Calculated properties

Q: What does DFT-HSE06 give for LuPO$_{4}$ (I4$_{1}$/a)?
A: The calculated band-gap energy is 7.83 eV.
Experimentally, LuPO4 (I41/amd) has an optical gap of 8.6 eV (host exciton creation energy).